| formula | symmetry | system | method | remark | result | experiment |
|---|---|---|---|---|---|---|
| ordered Ge0.25Si0.75O2 | #10 | - | HSE06@PBE | - | calculated band gap 5.51 eV | - |
| Ag3Cu3Sn2 | #6 | +1.5% biaxial strain in the (001) plane | revPBE | doubtful | energy relative to the unstrained cell 3.318 meV/atom | - |
| Hf2TiVO8 | #12 | - | r2SCAN | - | net magnetic moment 0.08 μB per atom | - |
| Ag2CuSn | #25 | - | PET-OMAD-S (machine-learned potential) | - | volume 16.8 Å³ per atom | - |
| ScBN2 | #187 | - | LDA | - | volume 14.3 Å³ per atom | - |
| L12 CrPt3 | Pm-3m | - | LDA | doubtful | mean Fermi velocity 3.022 10⁵ m/s | - |
| SnZn2S3 | #139 | - | PBE | - | formation energy -0.38 eV per atom | - |
| Lu4In4AlGaN10 | Pm | - | PET-MAD-S 1.6 (machine-learned potential) | - | lowest optical phonon at the zone centre (negative if imaginary) 60.34 cm⁻¹ | - |
| In2GaP2As | #156 | - | PBEsol | - | shear modulus (Hill average) 33.35 GPa; Young's modulus (Hill average) 85.60 GPa; elastic constant C11 114.0 GPa; elastic constant C12 42.29 GPa; elastic constant C13 37.08 GPa; elastic constant C33 132.0 GPa | - |
| Tm2Mn2In | P4/mbm | - | PBE | - | formation energy -0.06 eV per atom | - |
| Ti2CdPb | #47 | +1.5% biaxial strain in the (001) plane | WC | - | calculated band gap 0.00 eV | - |
| Hf4ZnSn | #12 | -1.5% biaxial strain in the (001) plane | PBEsol | - | longest distance from Sn to its first shell of neighbours 3.591 Å; strain normal to the (001) plane 1.787 % | - |
| Mg2Zn3S4Se | #160 | +1.5% uniaxial strain along [11-20] | PET-OMat-S (machine-learned potential) | - | energy relative to the unstrained cell 1.044 meV/atom; uniaxial stress, positive in tension 1.002 GPa | - |
| germanium antimonide | #225 | on the lattice of SnSb | PBE | - | bulk modulus 21 GPa | - |
| cubic cesium lead trichloride | #221 | - | PET-OMAD-S (machine-learned potential) | - | volume 35.4 Å³ per atom | volume 35.22 Å³/atom (diffraction) |
| MgAgN | F-43m | - | PET-OMat-S (machine-learned potential) | - | volume 14.0 Å³ per atom | - |